{"formula": "BaSrTi2O6", "sg": "I4mm", "xc": "rigid-ion Morse (force field)", "remark": "doubtful: the cell and its end members may not have kept one structure", "energy relative to the composition-weighted average of BaTiO₃ and SrTiO₃ in their P4mm forms [meV atom⁻¹]": 5.881}
{"formula": "6R-lead diiodide", "sg": "No. 166", "case": "two-dimensional structure, 2L", "xc": "rev-vdW-DF2", "calculated lowest direct band-gap energy E_dir [eV]": 2.437, "measured": "PbI2 (P63mc): optical gap = 2.58 eV (nanostructure, 3 layers, 3 nm, 4 K, exciton photoluminescence peak wavelength)"}
{"formula": "elemental gallium", "case": "(010)-oriented slab, ca. 12 Å thick, outermost gallium exchanged for arsenic", "xc": "DFT-PBE", "nearest-neighbor distance averaged over all atoms [Å]": 2.585, "thickness t measured between outermost atomic centres [Å]": 9.594, "nearest-neighbor distance between a substituted site and the rest of the film [Å]": 2.630}
{"formula": "rhombohedral Zr₂Rh₂BiSb", "sg": "No. 160", "xc": "HSE06@PBE", "calculated bandgap [eV]": 1.21}